Formula  Symmetry  Case  Theory  Remark  Result  measured
F$_5$K$_4$Rb  No. 12  (100) face, 11.0 Å slab  HSE06  -  theoretical E$_{gap}$ 5.5 eV  -
c-Zr3N4  I-43d  Co substituting for Zr, 1 in 12  r2SCAN  -  a-axis length 6.761 Å; ⟨d$_{NN}$⟩ (dopant site, 8-fold coordination) 2.286 Å; relative change in volume per atom -0.714 %  -
B$_2$CS  No. 122  -  MACE-MPA-0+D3(BJ) (machine-learned potential)  -  lowest ω$_{opt}$(Γ) (< 0 if imaginary) 316.2 cm⁻¹  -
Ag$_5$Pt$_7$  No. 10  (100) face, 17.8 Å slab  r2SCAN  -  E$_{surf}$ 1.7 J m-2  -
HKSn  No. 40  (100) face, 11.7 Å slab  HSE06  -  theoretical minimum direct band gap 0.713 eV  -
Bi$_2$Co$_2$ScTa  No. 31  (100) face, 4.3 Å slab  LDA  doubtful: the gap is so narrow that the bands may be crossed or inverted  theoretical minimum direct band gap 0.345 eV  -
In$_4$Pt  No. 125  (101) face, 6.4 Å slab  PBEsol  -  E$_{surf}$ 0.7 J m-2  -
Ag$_2$Au$_8$Cr  No. 2  (010) face, 9.8 Å slab  r2SCAN  not the ground state  vacuum work function 4.9 eV  -
ClNa$_3$O$_4$W  No. 129  substitutional P impurity at the O site, substituted fraction x = 1/16  PBEsol  -  total spin moment per cell 1 μ_B; maximum local spin moment 0.405 μ_B  -
HgS$_2$Zn  -  thin (110)-oriented layer, slab thickness of about 8 Å, indexed in the ordered cell, S atoms nearest the surface replaced with Te  HSE06  -  theoretical E$_{gap}$ 2.3 eV  -
C$_2$La$_2$O  -  thin (010)-oriented layer, slab thickness of about 9 Å, indexed in the ordered cell, C atoms nearest the surface replaced with N  HISS  -  theoretical E$_{gap}$ 0.0 eV  -
M-type LuO$_4$Ta  -  -  r2SCAN  -  volume per atom 12 Å³ per atom  LuO4Ta (P2/c): volume 11.92 Å³/atom (diffraction)